monoclinic TiNbGe2Si2 in C2, No. 5, +0.8% biaxial strain in the (100) plane by DFT (PBE) => lattice constant a 4.929 Å, lattice constant b 8.604 Å, lattice constant c 5.067 Å, density 6.085 g/cm³, mean distance to the nearest neighbour 2.608 Å, shortest distance from Ge to its first shell of neighbours 2.600 Å
monoclinic InGa7Se4S4 in Cm, No. 8, -2% uniaxial strain along [010] by PBE+D3(BJ) (remark: doubtful) => lattice constant a 32.48 Å
orthorhombic intermetallic Rb4NiBi2 in C222_1, No. 20 by DFT (PBE) => lattice constant a 6.292 Å, lattice constant b 11.19 Å, lattice constant c 17.79 Å
Ge2STe in Cm, -2% biaxial strain in the (001) plane by DFT (r2SCAN) (remark: doubtful) => lattice constant a 7.550 Å
trigonal strontium hafnium tin oxide (Sr3Hf2SnO9) in P-3m1, No. 164, -0.8% biaxial strain in the (0001) plane by DFT (PBEsol) => lattice constant a 5.729 Å, lattice constant c 7.120 Å, density 7.241 g/cm³, mean distance to the nearest neighbour 2.200 Å, shortest distance from Hf to its first shell of neighbours 2.035 Å, longest distance from Hf to its first shell of neighbours 2.039 Å
orthorhombic Li2CdSiO4 in C222_1, No. 20, +0.5% uniaxial strain along [001] by DFT (PBE) => lattice constant a 7.477 Å, lattice constant b 8.073 Å, lattice constant c 6.421 Å, density 3.743 g/cm³, mean distance to the nearest neighbour 1.802 Å, shortest distance from Cd to its first shell of neighbours 2.169 Å
hexagonal tantalum tungsten nitride (TaW2N3) in P-6m2, No. 187, +1% biaxial strain in the (0001) plane by DFT (PBE) => lattice constant a 2.928 Å, lattice constant c 8.611 Å, density 15.34 g/cm³, mean distance to the nearest neighbour 2.213 Å, shortest distance from Ta to its first shell of neighbours 2.233 Å, longest distance from Ta to its first shell of neighbours 2.233 Å
orthorhombic TaSiCSn in Pmm2, No. 25, -1.5% uniaxial strain along [001] by DFT (PBE) => lattice constant a 3.003 Å, lattice constant b 3.129 Å, lattice constant c 7.237 Å, density 8.298 g/cm³, mean distance to the nearest neighbour 2.135 Å, shortest distance from Ta to its first shell of neighbours 2.687 Å
FeZnAsCl in Cm, +1.2% biaxial strain in the (001) plane by PBE+D3(BJ) => lattice constant a 14.38 Å, lattice constant b 4.084 Å, lattice constant c 6.986 Å, density 4.295 g/cm³, mean distance to the nearest neighbour 2.389 Å, shortest distance from Cl to its first shell of neighbours 2.433 Å
Sn6SiO8 in P63mc by DFT (PBEsol) => lattice constant a 7.263 Å, lattice constant c 11.79 Å, density 5.356 g/cm³, mean distance to the nearest neighbour 1.942 Å, shortest distance from Sn to its first shell of neighbours 2.070 Å, longest distance from Sn to its first shell of neighbours 2.097 Å [measured: a = 7.374, c = 11.96 Å (diffraction)]
monoclinic GeSi5N8 in Pm, No. 6, +1% uniaxial strain along [100] by DFT (PBE) => lattice constant a 7.794 Å, lattice constant b 2.952 Å, lattice constant c 7.737 Å, density 3.507 g/cm³, mean distance to the nearest neighbour 1.752 Å, shortest distance from N to its first shell of neighbours 1.725 Å
α-zinc phosphide by DFT (PBE) => lattice constant a 8.121 Å, lattice constant c 11.43 Å, density 4.547 g/cm³, mean distance to the nearest neighbour 2.365 Å [measured: a = 8.1, c = 11.45 Å (tetragonal), density 4.54 g/cm³ (300 K, X-ray)]
delafossite CuInO2 in R-3m, +1.5% biaxial strain in the (0001) plane by DFT (PBE) => lattice constant a 3.410 Å, lattice constant c 17.31 Å, density 6.013 g/cm³, mean distance to the nearest neighbour 1.939 Å, shortest distance from O to its first shell of neighbours 1.843 Å, longest distance from O to its first shell of neighbours 1.843 Å [measured: unstrained CuInO2 (delafossite, R-3m): a = 3.292, c = 17.388 Å]
orthorhombic CsNiBF6 in Imma, No. 74 by PBE+U => lattice constant a 6.857 Å, lattice constant b 7.061 Å, lattice constant c 9.638 Å
MoTe2 in P21/m by PBE+D3(BJ) => lattice constant a 6.335 Å, lattice constant b 3.470 Å, lattice constant c 13.27 Å, density 8.018 g/cm³, mean distance to the nearest neighbour 2.729 Å, β of the conventional cell 94.00 ° [measured: a = 6.32, b = 3.469, c = 13.86 Å (1T' monoclinic, single crystal, 300 K, single-crystal X-ray diffraction, on the paper's own axes), density 7.67 g/cm³ (β, monoclinic)]
tetragonal PrBiTe2Cl2 in P4mm, No. 99, +0.5% uniaxial strain along [110] by PBE+D3(BJ) => lattice constant a 4.473 Å, lattice constant c 8.231 Å, density 6.817 g/cm³, mean distance to the nearest neighbour 2.921 Å, shortest distance from Bi to its first shell of neighbours 2.942 Å, longest distance from Bi to its first shell of neighbours 3.306 Å